Simulation summary

According to HSE06, Li2BaGeSe2S2 (Fmm2) (on the lattice of Li2PbGeSe2S2) (remark: without LO-TO splitting) has a highest optical phonon frequency at Γ of 411 cm^-1.

At the HSE06 level, ZnAl₂SiN₄ (I4̄2m, No. 121) (remark: without LO-TO splitting) shows a highest optical phonon frequency at Γ of 841 cm^-1.

According to PET-OMAD-S (machine-learned potential), In₄P₂AsSb (P4̄m2, No. 115) (remark: without LO-TO splitting) has a highest optical phonon frequency at Γ of 301 cm^-1.

According to SevenNet-l3i5 (machine-learned potential), ZnSnAsSb (R3m) (remark: without LO-TO splitting) has a highest optical phonon frequency at Γ of 202 cm^-1.

At the HSE06 level, SrCdBiF (P4/nmm) (remark: without LO-TO splitting) shows a highest optical phonon frequency at Γ of 215 cm^-1.

According to HSE06+D3(BJ), TaSe₂ (R3̄m, No. 166) (+3% biaxial strain in the (0001) plane) (remark: without LO-TO splitting) has a highest optical phonon frequency at Γ of 273 cm^-1.

At the HSE06 level, Sr2CAs2ClBr (Cm) (-1.5% uniaxial strain along [010], other dimensions held) (remark: without LO-TO splitting) shows a highest optical phonon frequency at Γ of 1120 cm^-1.

According to r2SCAN, Al₈P₅Sb₃ (Pm, No. 6) (remark: without LO-TO splitting) has a highest optical phonon frequency at Γ of 447 cm^-1.

According to HSE06, MnSiO₃ (R3̄, No. 148) (remark: without LO-TO splitting) has a highest optical phonon frequency at Γ of 801 cm^-1.

At the r2SCAN level, MgLaNi₂P₂ (P3̄m1, No. 164) (-1.5% biaxial strain in the (11-20) plane, other dimensions held) (remark: without LO-TO splitting) shows a highest optical phonon frequency at Γ of 338 cm^-1.

According to r²SCAN+D3(BJ), 3R-MoS2 (R3m) (+2% uniaxial strain along [1-100]) (remark: without LO-TO splitting) has a highest optical phonon frequency at Γ of 467 cm^-1. As measured, unstrained MoS2 (P63/mmc) has a highest zone-centre phonon of 470 cm⁻¹ (300 K, infrared reflectivity).

At the PBEsol level, Li3Ti3Ir3SnSi2 (Imm2) (remark: without LO-TO splitting) shows a highest optical phonon frequency at Γ of 490 cm^-1.

According to PBEsol+SOC, Ba₂ZnSn (Fm3̄m, No. 225) (remark: without LO-TO splitting) has a highest optical phonon frequency at Γ of 101 cm^-1.

According to PBEsol, Fe3Al (Fm-3m) (+1% biaxial strain in the (001) plane) (remark: without LO-TO splitting) has a highest optical phonon frequency at Γ of 366 cm^-1.

At the r²SCAN+D3(BJ) level, Cd₂SCl₂ (P3̄m1, No. 164) (remark: without LO-TO splitting) shows a highest optical phonon frequency at Γ of 271 cm^-1.

At the HSE06 level, AuAl (P2₁3, No. 198) (on the lattice of PdAl) (remark: without LO-TO splitting) shows a highest optical phonon frequency at Γ of 343 cm^-1.

At the PBEsol level, MgRhCuIn (Pmmm, No. 47) (remark: without LO-TO splitting) shows a highest optical phonon frequency at Γ of 295 cm^-1.

According to PBEsol, Cs₂Li₂Cd₂Se₃S (C2, No. 5) (remark: without LO-TO splitting) has a highest optical phonon frequency at Γ of 338 cm^-1.

According to GFN1-xTB (tight binding), In₄AlP₅ (R3m, No. 160) (remark: without LO-TO splitting) has a highest optical phonon frequency at Γ of 372 cm^-1.

According to HSEsol, Ca₂IrCdC (P4/mmm, No. 123) (remark: without LO-TO splitting) has a highest optical phonon frequency at Γ of 755 cm^-1.

According to PBEsol, Ba₃P₂O₂Te₆ (P3̄m1, No. 164) (remark: without LO-TO splitting) has a highest optical phonon frequency at Γ of 1040 cm^-1.

According to PBEsol, Ba₄SeTe₃ (Pmmm, No. 47) (-2.4% biaxial strain in the (001) plane, other dimensions held) (remark: without LO-TO splitting) has a highest optical phonon frequency at Γ of 131 cm^-1.

At the PBEsol level, ScTiInAl (I4/mmm) (on the lattice of ZrScInAl) (remark: without LO-TO splitting) shows a highest optical phonon frequency at Γ of 281 cm^-1.

According to PET-MAD-S 1.6 (machine-learned potential), Hf₂TiGeC₄ (P3m1, No. 156) (remark: without LO-TO splitting) has a highest optical phonon frequency at Γ of 743 cm^-1.

According to PBEsol, Ga4PAsSb2 (Pmm2) (remark: without LO-TO splitting) has a highest optical phonon frequency at Γ of 324 cm^-1.

According to PBEsol, LiRu₂Si (Fm3̄m, No. 225) (remark: without LO-TO splitting) has a highest optical phonon frequency at Γ of 525 cm^-1.

At the HSE06 level, Z phase (TaCrN) (remark: without LO-TO splitting) shows a highest optical phonon frequency at Γ of 613 cm^-1.

According to LDA, CsMg₄PAs₂ (P4/mmm, No. 123) (+2% biaxial strain in the (100) plane, other dimensions held) (remark: without LO-TO splitting) has a highest optical phonon frequency at Γ of 317 cm^-1.

At the PBEsol level, Ga₄BP₅ (I4̄m2, No. 119) (remark: without LO-TO splitting) shows a highest optical phonon frequency at Γ of 627 cm^-1.

According to PET-OMat-S (machine-learned potential), Mn₃AsTe₄ (I4̄2m, No. 121) (remark: not the ground state; without LO-TO splitting) has a highest optical phonon frequency at Γ of 185 cm^-1.

At the rVV10 level, PdSe₂Br₆ (P1̄, No. 2) (remark: without LO-TO splitting) shows a highest optical phonon frequency at Γ of 253 cm^-1.

At the PBEsol level, Mg₅Se₃Te₂ (R3m, No. 160) (remark: without LO-TO splitting) shows a highest optical phonon frequency at Γ of 321 cm^-1.